Simulation summary

GGA-PBEsol run on ordered LiZnSb0.25P0.75 (space group P-43m) finished: calculated density = 4.207 g/cm³, nearest-neighbor distance averaged over all atoms = 2.505 Å, a-axis lattice constant = 5.838 Å, P–neighbour distance averaged over the 8 closest atoms = 2.496 Å, Sb–neighbour distance averaged over the 8 closest atoms = 2.629 Å
GGA-PBE run on ordered SrSe0.25S0.75 (space group Pm-3m) finished: calculated density = 3.798 g/cm³, nearest-neighbor distance averaged over all atoms = 3.063 Å, a-axis lattice constant = 6.125 Å, S–neighbour distance averaged over the 6 closest atoms = 3.063 Å, Se–neighbour distance averaged over the 6 closest atoms = 3.063 Å
GGA-PBE run on L21 TiAlCo2 finished: calculated density = 6.463 g/cm³, nearest-neighbor distance averaged over all atoms = 2.524 Å, a-axis lattice constant = 5.829 Å, Ti–neighbour distance averaged over the 8 closest atoms = 2.524 Å, Al–neighbour distance averaged over the 8 closest atoms = 2.524 Å; vs lab value: a = 5.849 Å
GGA-PBE run on SnGe2O6 (space group C2) finished: calculated density = 4.247 g/cm³, nearest-neighbor distance averaged over all atoms = 1.788 Å, a-axis lattice constant = 9.379 Å, b-axis lattice constant = 5.046 Å, lattice parameter c = 5.948 Å, conventional-cell β = 90.25 degrees
GGA-PBE run on ordered In0.75Al0.25Sb0.5P0.5 (space group Pmm2) finished: calculated density = 4.756 g/cm³, nearest-neighbor distance averaged over all atoms = 2.588 Å, a-axis lattice constant = 4.385 Å, b-axis lattice constant = 8.688 Å, lattice parameter c = 6.204 Å, P–neighbour distance averaged over the 4 closest atoms = 2.588 Å
GGA-PBEsol run on YInH6O6 (space group P-6) finished: calculated density = 4.331 g/cm³, nearest-neighbor distance averaged over all atoms = 1.171 Å, a-axis lattice constant = 6.412 Å, lattice parameter c = 3.293 Å, Y–neighbour distance averaged over the 15 closest atoms = 2.527 Å, In–neighbour distance averaged over the 15 closest atoms = 2.471 Å
r²SCAN run on Hf6Al2CN (space group C2/m) finished: calculated density = 11.33 g/cm³, nearest-neighbor distance averaged over all atoms = 2.374 Å, a-axis lattice constant = 11.38 Å, b-axis lattice constant = 3.324 Å, lattice parameter c = 8.915 Å, conventional-cell β = 90.17 degrees
LDA run on ScGa3O6 (space group R3) finished: calculated density = 5.863 g/cm³, nearest-neighbor distance averaged over all atoms = 1.930 Å, a-axis lattice constant = 5.039 Å, lattice parameter c = 13.53 Å, Ga–neighbour distance averaged over the 6 closest atoms = 1.995 Å
GGA-PBE run on Si4CSn3 (space group Pm) finished: calculated density = 4.257 g/cm³, nearest-neighbor distance averaged over all atoms = 2.238 Å, C–neighbour distance averaged over the 4 closest atoms = 2.121 Å
GGA-PBE run on InAg3 (space group I4/mmm) finished: calculated density = 9.583 g/cm³, nearest-neighbor distance averaged over all atoms = 2.979 Å, a-axis lattice constant = 4.213 Å, lattice parameter c = 8.560 Å, In–neighbour distance averaged over the 12 closest atoms = 2.995 Å, Ag–neighbour distance averaged over the 12 closest atoms = 2.995 Å
GGA-PBE run on ordered MgSn0.25Si0.75N2 (space group P3m1) finished: calculated density = 3.614 g/cm³, nearest-neighbor distance averaged over all atoms = 1.838 Å, a-axis lattice constant = 6.385 Å, lattice parameter c = 5.365 Å, mean shortest distance from Si to any other atom = 1.656 Å, mean shortest distance from Sn to any other atom = 1.992 Å
GGA-PBE run on ordered Li3LaCSe0.5S0.5 (space group Cm) finished: calculated density = 4.071 g/cm³, nearest-neighbor distance averaged over all atoms = 2.373 Å, a-axis lattice constant = 15.12 Å, b-axis lattice constant = 3.988 Å, lattice parameter c = 6.912 Å, conventional-cell β = 117.2 degrees
GGA-PBEsol run on ordered AuZn0.25Cd0.75 (space group R-3m) finished: calculated density = 13.99 g/cm³, nearest-neighbor distance averaged over all atoms = 2.872 Å, a-axis lattice constant = 5.955 Å, lattice parameter c = 13.80 Å, Cd–neighbour distance averaged over the 12 closest atoms = 2.925 Å, Zn–neighbour distance averaged over the 12 closest atoms = 2.925 Å
GGA-PBE run on InScAlN3 (space group Cm) finished: calculated density = 4.659 g/cm³, nearest-neighbor distance averaged over all atoms = 2.000 Å, a-axis lattice constant = 12.41 Å, b-axis lattice constant = 3.393 Å, lattice parameter c = 7.945 Å, conventional-cell β = 102.9 degrees
GGA-PBEsol run on TiSi2O6 (space group C2) finished: calculated density = 2.503 g/cm³, nearest-neighbor distance averaged over all atoms = 1.647 Å, a-axis lattice constant = 9.405 Å, b-axis lattice constant = 4.964 Å, lattice parameter c = 5.687 Å, conventional-cell β = 91.40 degrees
LDA run on ordered Sc0.6Al0.2In0.2N (space group Imm2) finished: calculated density = 5.379 g/cm³, nearest-neighbor distance averaged over all atoms = 2.154 Å, a-axis lattice constant = 3.103 Å, b-axis lattice constant = 4.439 Å, lattice parameter c = 15.54 Å, In–neighbour distance averaged over the 6 closest atoms = 2.280 Å